Calculated properties

MACE-MPA-0 (machine-learned potential) run on Ge1 Ni1 Pt1 Si1 (space group Pmn2₁) finished: bulk elastic modulus = 150 GPa
HSE06 run on BaPbRu2O6 (space group P42/mcm) finished: calculated VBM–CBM gap = 0.00 eV
HSE06@PBE run on Al2 Ga1 N4 Y1 (space group P3m1) finished: calculated VBM–CBM gap = 2.93 eV
MACE-MPA-0 (machine-learned potential) run on In1 N5 Sc2 Y2 (space group P1), ordered P1 structure with 53% unlike-atom pairs finished: enthalpy of formation = -1.39 eV per atom
PBEsol run on MoSe2, sheet finished: a = 3.265 Å, mean nearest-neighbour distance = 2.516 Å, z_max − z_min of the atomic positions = 3.331 Å
GFN1-xTB (tight binding) run on Si (silicon) (space group C2/m), uniaxial strain ε = +2.4% along [100] (remark: doubtful) finished: effective mass of electrons = 0.39 mₑ [experiment: unstrained Si (phase not stated): electron mass 0.19 m_e (light electrons (smaller of two masses))]
CHGNet 0.3.0 (machine-learned potential) run on Cd1 S3 Zn2 (space group P3m1), uniaxial strain ε = +1.5% along [112̄0] finished: volume = 22.3 A^3/atom
PET-MAD-S 1.6 (machine-learned potential) run on ordered W₀.₅Mo₀.₅Al₅ (space group P312), uniaxial strain ε = +0.5% along [11̄00] finished: strain energy per atom = 0.214 meV atom⁻¹, uniaxial stress (tension positive) = 0.931 GPa
LDA run on Ge1 Si5 W3 (space group Fmm2), at a pressure of 12 GPa finished: DOS within ~0.2 eV of EF = 0.085 states/eV per atom
PBEsol run on L12 ScPd₃ (space group Pm3̄m), in the LuPd₃ lattice finished: second-order elastic constant C44 = 76.04 GPa, Voigt-Reuss-Hill Poisson ratio ν_VRH = 0.301, polycrystalline longitudinal sound velocity = 4.655 km/s, transverse wave speed cT in a polycrystalline solid = 2.483 km/s, Debye temperature from elastic wave velocities = 325.9 K
LDA run on hexagonal yttrium orthoaluminate, at a pressure of 4 GPa finished: volume = 11.2 A^3/atom [experiment: YAlO3 (P63/mmc) at ambient pressure: volume 12.34 Å³/atom (diffraction)]
LAK run on ordered Ba₀.₅Ca₀.₅RuO₃ (space group P4/mmm), at a pressure of 10 GPa finished: net magnetization = 0.42 μ_B/atom
PET-OMAD-S (machine-learned potential) run on 8H-silicon carbide, +2% biaxial strain parallel to (0001), zero out-of-plane strain finished: strain energy per atom = 14.34 meV atom⁻¹, avg. in-plane stress (+ = tension) = 10.64 GPa
PBEsol run on Mo3 N4 Ti1 (space group P6̄m2) finished: bulk elastic modulus = 354 GPa
WC run on GaAlO3 (space group R3c) finished: hole eff. mass (directional harmonic avg.) = 1.504 mₑ
r²SCAN run on Ag3YBr6 (space group Fm-3m), on the lattice of Na3YBr6 finished: effective mass of electrons = 0.38 mₑ
MACE-MPA-0 (machine-learned potential) run on In5 N2 P3 (space group Imm2), uniaxial strain ε = -2.25% along [100] finished: volume = 21.5 A^3/atom
r²SCAN run on AgV3F10 (space group Fdd2) finished: calculated E_CBM − E_VBM over the mesh k-points only (may exceed the true Eg, taken as 0 if below 0.1 eV) = 0.31 eV
HSE06@PBE run on Mg1 Na2 O4 Si1 (space group C222₁), in the Na₂CdSiO₄ lattice finished: calculated VBM–CBM gap = 4.90 eV
PBE run on fluorite-type nickel disilicide finished: volume = 13.5 A^3/atom [experiment: volume 13.17 Å³/atom (diffraction)]
PBEsol run on ordered Si₀.₅Ge₀.₂₅Sn₀.₂₅ (space group R3m), ε = +1% along [0001], all other strain components zero finished: DOS within ~0.2 eV of EF = 0.064 states/eV per atom
r²SCAN run on C1 Si7 (space group Cm), +1.5% isotropic strain within the (001) plane finished: volume = 17.7 A^3/atom
PBE run on delafossite copper tantalum nitride finished: calculated VBM–CBM gap = 0.50 eV [experiment: band gap 1.5 eV (delafossite, powder, diffuse reflectance)]
PET-OMat-S (machine-learned potential) run on Co1 Cu1 Nb1 (space group Imma) finished: volume = 13.3 A^3/atom